Computed values

GGA-PBEsol predicts that the potassium lanthanum titanium oxide KLaTi₂O₆ (I4̄2m) has a volume per atom of 11.7 Å^3/atom.

MACE-MPA-0 (machine-learned potential) predicts that SrCaHfRuO₆ (I4̄) has a volume per atom of 12.9 Å^3/atom.

MACE-MPA-0 (machine-learned potential) predicts that HfO2 (Pca21) has a volume per atom of 11.2 Å^3/atom. When HfO2 (P21/c) is measured, the volume is 11.53 Å³/atom (diffraction).

GGA-PBEsol predicts that TaSbO₅ (I4mm) has a volume per atom of 18.5 Å^3/atom.